With r²SCAN+D3(BJ), we obtain for an arsenic substitutional on bismuth (3-fold site) in beta-bismuth monoiodide (sublattice concentration 1/12) an energy of substitution of 0.12 eV.
With PBEsol, we obtain for rutile vanadium dioxide(100) surface (P4₂/mnm, no. 136) (film thickness 9.1 Å) a specific surface energy of 0.70 J m⁻².
Calculations on a cadmium substitutional on gallium in hexagonal gallium(III) phosphide (Cd doping level: 25%) with PBEsol yield an a of 3.832 Å, a c-axis lattice parameter of 6.592 Å, an average bond length at the dopant site (4 nearest neighbors) of 2.518 Å and a ΔV/V (per-atom volumes) of 4.445 %.
With HSE06, we obtain for ThPdSn (F-43m) a theoretical E_g (direct) of 0.785 eV.
With PBE, we obtain for neutral antisite germanium on the silicon sublattice (next to 4 C) in C₂GeSi₂Sn (P3m1, no. 156) (periodic cell with 24 atoms) a mean outward NN displacement Δr around the defect of 0.098 Å and a maximum host-atom displacement of 0.109 Å.
Calculations on a slab cut parallel to the (112̄0) plane of AlGa₂P₂Sb (≈8-Å-thick layer with the outermost Sb substituted by Bi, indices in the ordered crystal's lattice basis) with HSE06@PBE yield an ionization potential of 5.13 eV.
Calculations on the (001) surface of CrB-type NbB (Cmcm) (9.5 Å film) with MACE-MPA-0 (machine-learned potential) yield a specific surface energy of 2.88 J m⁻².
With PBEsol, we obtain for neutral antisite tungsten on the silicon sublattice in tetragonal tungsten disilicide (I4/mmm, no. 139) (27-atom simulation cell, -0.5% equibiaxial strain parallel to (001)) a mean outward NN displacement Δr around the defect of 0.017 Å and a maximum host-atom displacement of 0.040 Å.
Calculations on PtSSe₃Sn (C2/m, no. 12) with rev-vdW-DF2 yield an average nearest-neighbor distance around Sn (CN = 6) of 2.699 Å.
With PBEsol, we obtain for AgH₈Li₂N₄Na (C2, no. 5) a ΔH_f of -0.37 eV atom⁻¹.
Calculations on O₃Sn₂Zn (Cm, no. 8) with PBE yield a ΔH_f of -1.22 eV atom⁻¹.
With MACE-MPA-0 (machine-learned potential), we obtain for N₄NbO₄Ta₃ (Cm, no. 8) an incompressibility of 199 GPa.
With GFN1-xTB (tight binding), we obtain for As substituting for Ge in diamond-cubic Ge (Fd-3m) (12.5% As) a DOS within ~0.4 eV of E_F of 0.392 states/eV per atom.
Calculations on CdMg₂O₁₂Sn₄Zn (Pm, no. 6) with PBE yield a volume per atom of 11.8 Å³ per atom.
Calculations on a neutral titanium monovacancy in BrClTi (P4/nmm, no. 129) (supercell size: 24 atoms, reference: pure elements) with LDA yield a defect formation energy of -0.52 eV.
Calculations on monoclinic zirconium dioxide(001) surface (film thickness 10.4 Å) with PBE0@PBE yield an EA of 2.43 eV. Measurements on ZrO2 (phase not stated) find an electron affinity of 2.4 eV.
Calculations on GeO₄Sn₃ (I4mm, no. 107) with SevenNet-l3i5 (machine-learned potential) (remark: doubtful: it includes the strain energy of another functional's geometry) yield a ΔH_f of -1.22 eV atom⁻¹.
With PW91, we obtain for a nanosheet of NbSSe (P6₃mc, no. 186) (1L) (remark: doubtful: it includes the strain energy of another functional's geometry) a ΔH_f of -0.97 eV atom⁻¹.
With PBE, we obtain for AlB2P2As (P3m1) a CBM effective mass of 0.38 m_e.
Calculations on P substituting for S (site 4 of 4) in CdZn2S3 (R3) (1 in 12) with PET-OMat-S (machine-learned potential) yield an energy of substitution of 1.99 eV.
Calculations on monoclinic arsenic tritelluride(100) surface (film thickness 7.0 Å) with BLYP yield an ionization potential of 4.44 eV.
Calculations on beta-zinc diphosphide with GLLB-SC yield a theoretical energy gap of 1.39 eV. In experiments on it, the band gap is 1.6 eV (beta, monoclinic, exciton optical spectroscopy).
With PET-OMAD-S (machine-learned potential), we obtain for neutral hydrogen at an interstitial site in InN₅Sc₂Y₂ (C2/m, no. 12) (supercell size: 30 atoms, reference: pure elements) a defect formation energy of 0.48 eV.
Calculations on delafossite PdCoO2 (R-3m) with PBEsol yield an a of 2.814 Å, a c-axis lattice parameter of 17.68 Å, a mass per unit volume of 8.107 g/cm3, an average nearest-neighbor distance of 1.911 Å and a closest atom–atom distance of 1.884 Å. When it is measured, a = 2.83, c = 17.745 Å (3R delafossite, powder X-ray diffraction).